Calculated properties

formula & space group & case & functional & remark & ΔE$_f$ [eV atom⁻¹] & experimental value \\
\hline
TiSiO4 & Cmmm & - & r2SCAN+D3(BJ) & - & -3.1 & - \\
W$_2$Co$_3$Ag & #166 & - & MACE-MPA-0 (machine-learned potential) & - & 0.4 & - \\
NiAs-type scandium monotelluride & - & - & PW91 & - & -1.2 & - \\
LuAuGe & #186 & - & MACE-MPA-0 (machine-learned potential) & - & -0.8 & - \\
NbSi$_3$C$_4$ & #156 & - & DFT-PBE & - & -0.1 & - \\
TiZr$_2$Ta$_5$Si$_4$ & #35 & - & MACE-MPA-0 (machine-learned potential) & - & -0.6 & - \\
In3Al2Sb5 & C2 & - & DFT-r2SCAN & - & -0.2 & - \\
ordered TiS$_{1.5}$Se$_{0.5}$ & - & 2D sheet & r2SCAN+rVV10 & doubtful: it includes the strain energy of another functional's geometry & -1.4 & - \\
LiScAuSn & #216 & - & DFT (LDA) & - & -0.6 & - \\
ordered HgS$_{0.125}$Te$_{0.875}$ & #47 & - & revTPSS & doubtful: it includes the strain energy of another functional's geometry & 0.0 & - \\
Nb3VC2 & P3m1 & - & DFT (LDA) & - & -0.5 & - \\
CdCoO$_2$ & #26 & in the ferromagnetic phase & DFT-PBEsol & - & -0.8 & - \\
In$_6$GaSbAs$_6$ & #160 & - & DFT-r2SCAN & - & -0.4 & - \\
TaOS & #65 & - & DFT-PBE & - & -1.7 & - \\
manganese ditelluride & #205 & - & DFT-r2SCAN & doubtful: it includes the strain energy of another functional's geometry & -0.3 & formation enthalpy = -125 kJ/mol, or -0.431 eV per atom (at 298 K, from electromotive forces at 300–450 K) \\
tantalum(IV) carbide & #189 & - & DFT-PBE & - & -0.1 & TaC (Fm-3m): formation enthalpy = -34.6 kcal/mol (298 K) \\